When Mg3ZnO4 in R-3m is calculated with PBE, the calculated direct band gap is 3.142 eV. When Ca2SbI in P3m1 is calculated with PBE, the formation energy per atom is -1.3 eV atom⁻¹. We ran PBEsol on tetragonal ZnMnO₃ in I4/mcm and found that its calculated density is 5.930 g/cm³, its ⟨d_NN⟩ is 1.903 Å, its cell parameter a is 5.176 Å, its c-axis lattice parameter is 7.036 Å and its mean distance d_avg of the 12 nearest atoms from the Zn site is 2.579 Å. When ZrSnSSe3 in P3m1 (+2% biaxial strain in the (0001) plane, other dimensions held) is calculated with r²SCAN, the calculated bandgap is 0.7 eV. We ran rev-vdW-DF2 on hexagonal WN in P6₃mc and found that its single-crystal elastic constant C13 is 241.7 GPa, its single-crystal elastic constant C33 is 671.1 GPa, its single-crystal elastic constant C44 is 60.45 GPa, its Poisson's ratio (Hill) is 0.388, its longitudinal wave velocity of the polycrystalline aggregate is 5.390 km/s and its aggregate shear-wave velocity V_S is 2.308 km/s. When cubic ScGaO₃ in Pm-3m is calculated with SevenNet-0 (machine-learned potential), the formation energy per atom is -1.5 eV atom⁻¹. We ran GLLB-SC on cubic SnOS in P2₁3 and found that its calculated direct band gap is 0.995 eV. We ran RPBE on Ga2BSb3 in P3m1 (at 1.5 GPa) and found that its density of states N(E) averaged over approximately E_F ± 0.2 eV is 0.033 states/eV per atom. When rhombohedral CoNi₂Cu in R3m (+1.2% uniaxial strain parallel to [11-20]) is calculated with PBEsol, the density of states N(E) averaged over approximately E_F ± 0.2 eV is 1.098 states/eV per atom, the mean Fermi speed is 2.809 10⁵ m/s, the spin polarization around the Fermi energy is -66.92 % and the maximum site-projected spin moment is 1.646 μ_B. We ran PBE on orthorhombic GeZr₃O₈ in C222 and found that its volume per atom is 14 Å³ per atom. In the lab, GeZr3O8 (I-42m) shows a volume of 10.91 Å³/atom (diffraction). When triclinic In₂PO₅ in P-1 (-1.5% biaxial strain parallel to (001), zero out-of-plane strain) is calculated with MACE-MPA-0+D3(BJ) (machine-learned potential), the energy relative to the unstrained structure is 4.719 meV per atom and the mean in-plane stress (negative in compression) is -4.070 GPa. We ran r2SCAN+D3(BJ) on ZrTiI8 in C2 (-1.5% biaxial strain in the (100) plane) and found that its volume per atom is 38 Å³ per atom. We ran PET-OMAD-S (machine-learned potential) on orthorhombic TiWO₅ in Pmn2₁ ((001) plane strained biaxially by +2.4%) and found that its energy relative to the unstrained structure is 11.27 meV per atom and its mean in-plane stress (negative in compression) is 5.431 GPa. When tetragonal BaSrTi₂O₆ in I4mm (+1.5% uniaxial strain parallel to [100]) is calculated with PBEsol, the conduction-band effective mass is 0.57 m_e. We ran PBE on trigonal Cs₂NaCl₃ in P-3m1 and found that its formation energy per atom is -1.9 eV atom⁻¹. When WMoNi6 in P-6m2 is calculated with MACE-MPA-0 (machine-learned potential) (remark: without LO-TO splitting), the highest optical phonon frequency at Γ is 219 cm⁻¹. We ran LAK on hexagonal ReB₂ (at a pressure of 4 GPa) and found that its density of states N(E) averaged over approximately E_F ± 0.2 eV is 0.199 states/eV per atom. We ran PBE on Co2Ag2In3Al3 in Pm (remark: doubtful: it includes the strain energy of another functional's geometry) and found that its formation energy per atom is -0.1 eV atom⁻¹. When cubic ErNi₄As₁₂ in Im-3 is calculated with PBE, the formation energy per atom is -0.3 eV atom⁻¹. We ran r²SCAN on Ag2CuSn in Pmn21 (-1.5% biaxial strain in the (001) plane) and found that its volume per atom is 17 Å³ per atom. We ran PBE on tetragonal SiSn in I-4m2 (remark: without LO-TO splitting) and found that its highest optical phonon frequency at Γ is 397 cm⁻¹. We ran PET-OMat-S+D3(BJ) (machine-learned potential) on tetragonal Mg₂SnSiN₄ in I-42m and found that its volume per atom is 12 Å³ per atom. When orthorhombic Nb₄CP₃ in Pmmm is calculated with SevenNet-0 (machine-learned potential) (remark: without LO-TO splitting), the highest optical phonon frequency at Γ is 468 cm⁻¹. When rhombohedral MgCdHf₂O₆ in R3 is calculated with HSE06@PBE, the calculated direct band gap is 5.166 eV.